First-principles data

h-boron nitride (P6₃/mmc, no. 194) (P = 4 GPa) was studied in rev-vdW-DF2 (remark: without LO-TO splitting), where its top zone-centre optical mode equals 1356 cm^-1. Experimentally, BN (hexagonal, AA' stacking, P63/mmc) at ambient pressure has a highest zone-centre phonon of 1366 cm⁻¹ (Raman spectroscopy). Within HSE, Be2Ge2PBi3 (C2) is found to have a formation energy from the elements of 0.11 eV per atom. LaZrSi3 (P63/mmc) was studied in GGA-PBEsol (remark: without LO-TO splitting), where its top zone-centre optical mode equals 476 cm^-1. calcite (calcium carbonate) (P = 7.5 GPa) was studied in HSE, where its computed smallest direct gap equals 7.345 eV. Mg₄RhNi (I422, no. 97) was studied in GGA-PBEsol, where its mean atomic volume equals 17.5 A^3/atom. Within HSE, Ge₂AlTaO₆ (Pmm2, no. 25) is found to have a computed smallest direct gap of 3.400 eV. Within r²SCAN, cobalt distannide (I4/mcm, no. 140) is found to have a ρλ product along [001] of 19.93 10⁻¹⁶ Ω m². ordered Mg₀.₅Cd₀.₅Se (P2₁/m, no. 11) was studied in PBEsol+D3(BJ), where its computed smallest direct gap equals 0.817 eV. In₂Ga₃P₂Sb₃ (R3m, no. 160) was studied in PET-OMAD-S (machine-learned potential) (remark: without LO-TO splitting), where its top zone-centre optical mode equals 334 cm^-1. Ti₃Ir₂NiAl₃ (P6̄2m, no. 189) (+4.5% biaxial strain parallel to (0001)) was studied in r²SCAN, where its mean atomic volume equals 15.5 A^3/atom. Mg₂CdZnSe₄ (P4̄m2, no. 115) was studied in DSH, where its computed VBM–CBM gap equals 3.34 eV. Within PET-MAD-S 1.6 (machine-learned potential), GaAlPN (Pmm2, no. 25) is found to have a G_Hill of 71.10 GPa, an aggregate Young's modulus Y (VRH) of 179.0 GPa, a Poisson's ratio (Voigt–Reuss–Hill average) of 0.259, a calculated Vickers hardness (empirical relation) of 10.74 GPa, a longitudinal sound velocity vl (polycrystalline) of 7.483 km s⁻¹ and a vt (polycrystal) of 4.271 km s⁻¹. Within OFR2, AlSe (Fm-3m) is found to have a formation energy from the elements of -0.46 eV per atom. Mg₄ScAg (P4/mmm, no. 123) was studied in MACE-MPA-0 (machine-learned potential), where its K0 equals 47 GPa. Ga₂Si₄O₁₁ (P1̄, no. 2) was studied in G0W0+BSE, where its lowest direct exciton binding energy equals 1.406 eV, its optical gap (lowest bright exciton) equals 5.311 eV and its 589 nm refractive index with excitonic contributions included equals 1.583. NbMo2C2 (R-3m) was studied in HSE, where its computed VBM–CBM gap equals 0.00 eV.